zincblende BP (F-43m) by DFT (PBEsol) → longitudinal speed of sound in a polycrystal 11.36 km/s, transverse speed of sound in a polycrystal 7.380 km/s, elastic Debye temperature 1066 K [experimental value: Debye temperature = 980 K (sphalerite, approximate, low-temperature form)]
A15 IrV3 by PET-OMAD-S (machine-learned potential) → longitudinal speed of sound in a polycrystal 5.945 km/s, transverse speed of sound in a polycrystal 3.201 km/s, elastic Debye temperature 450.1 K [experimental value: Debye temperature = 445 K (calorimetric, specific heat)]